| Formula | Symmetry | Method | Result | observed |
|---|---|---|---|---|
| tetragonal HfFeNa2S4 | No. 82 | r2SCAN | formation energy -1.3 eV/atom | - |
| orthorhombic SiO5S | No. 24 | HSE06 | theoretical minimum direct band gap 7.36 eV; crystallographic density Dx 1.94 g/cm^3; ΔE vs. competing phases 10 meV atom⁻¹ | - |
| orthorhombic Ru7HfB | No. 51 | r2SCAN | shear modulus of elasticity 90 GPa; Young modulus 243 GPa | - |
| orthorhombic sodium manganese dioxide | No. 62 | r2SCAN+U+rVV10 | max. atomic moment 3.29 μB; volume magnetization μ0M 0.00 T; energy change from FM to the most stable non-FM ordering -46.5 meV per magnetic atom | NaMnO2 (C2/m): ordered moment 2.92 μB (for Mn, neutron powder diffraction) |
| Cu3FeS8 | R-3 | PBE | volume 16 Å3/atom | - |
| orthorhombic PdRb2As2 | No. 63 | HSEsol | formation energy -0.6 eV/atom | - |
| orthorhombic ordered AuIn0.5Ga0.5Se2 | No. 23 | r2SCAN+rVV10 | magnetic moment per atom 0.0 Bohr magnetons per atom | - |
| tetragonal Cu4La3Ba2O11 | No. 107 | r2SCAN | volume 14 Å3/atom | - |
| PdSbTe | P213 | r2SCAN | crystallographic density Dx 8.19 g/cm^3; ΔE vs. competing phases -34 meV atom⁻¹; E_coh 3.35 eV/atom; electronic DOS g(EF) 0.44 per eV per atom | - |
| CuIn5Po8 | P-42m | r2SCAN+rVV10 | formation energy -0.2 eV/atom | - |
| monoclinic CoCuLa4O8 | No. 12 | r2SCAN+U | formation energy -3.0 eV/atom | - |
| monoclinic Be2NaF5 | No. 9 | r2SCAN | ΔE vs. competing phases 33 meV atom⁻¹ | - |
| cubic AuV3N | No. 221 | r2SCAN | max. atomic moment 1.11 μB; volume magnetization μ0M 0.00 T; absolute DOS spin polarization at EF 0.0 %; energy change from FM to the most stable non-FM ordering -59 meV per magnetic atom | - |
| hexagonal PtYSi | No. 189 | r2SCAN | theoretical band gap 0.0 eV | - |
| tetragonal Ti2La2O5Te2 | No. 139 | HSE06 | magnetic moment per atom 0.0 Bohr magnetons per atom | - |
| triclinic TaFe3O6 | No. 1 | r2SCAN+U | magnetic moment per atom 0.5 Bohr magnetons per atom | - |
| černýite (copper cadmium tin sulfide) | - | r2SCAN | magnetic moment per atom 0.0 Bohr magnetons per atom | - |
| cubic Ir2ULi | No. 225 | PBE | magnetic moment per atom 0.3 Bohr magnetons per atom | - |
| Y2TcOs3 | P63/mmc | r2SCAN | crystallographic density Dx 13.03 g/cm^3; ΔE vs. competing phases -10 meV atom⁻¹; E_coh 6.78 eV/atom; electronic DOS g(EF) 1.07 per eV per atom | - |
| CaMoO3(SeO3) | P21 | r2SCAN+rVV10 | magnetic moment per atom 0.0 Bohr magnetons per atom | - |
| tetragonal FeNiN | No. 123 | PBE | magnetic moment per atom 0.0 Bohr magnetons per atom | - |
| Heusler GaNbRu2 | No. 225 | PBEsol | crystallographic density Dx 10.54 g/cm^3; electronic DOS g(EF) 0.072 per eV per atom | - |
| Eu2OBr2 | Ibam | PBE | volume 27 Å3/atom | - |
| orthorhombic calcium plumbate | No. 55 | DD-r2SCANH with spin-orbit coupling | DD-r²SCANH direct–fundamental gap difference Eg,dir − Eg 0.28 eV | - |
| tetragonal PdK2RbF5 | No. 127 | r2SCAN | compression modulus 31 GPa | - |
| tetragonal BeClF | No. 82 | r2SCAN0 | magnetic moment per atom 0.0 Bohr magnetons per atom | - |
| rhombohedral CrFe2CoO6 | No. 146 | r2SCAN+U | max. atomic moment 3.91 μB; volume magnetization μ0M 0.84 T; energy change from FM to the most stable non-FM ordering -96.4 meV per magnetic atom | - |
| monoclinic Ga2CoMg | No. 14 | PBE | volume 15 Å3/atom | - |
| orthorhombic PdCu2O2 | No. 65 | HSE06 | theoretical minimum direct band gap 2.20 eV; crystallographic density Dx 5.09 g/cm^3; ΔE vs. competing phases 113 meV atom⁻¹ | - |
| trigonal lithium tetrafluoroborate | No. 152 | HSE06 | theoretical minimum direct band gap 10.89 eV | - |
| normal spinel manganese gallate | - | r2SCAN+U | theoretical minimum direct band gap 2.27 eV | - |
| cubic NpRbO3 | No. 221 | r2SCAN | max. atomic moment 1.84 μB; volume magnetization μ0M 0.00 T | - |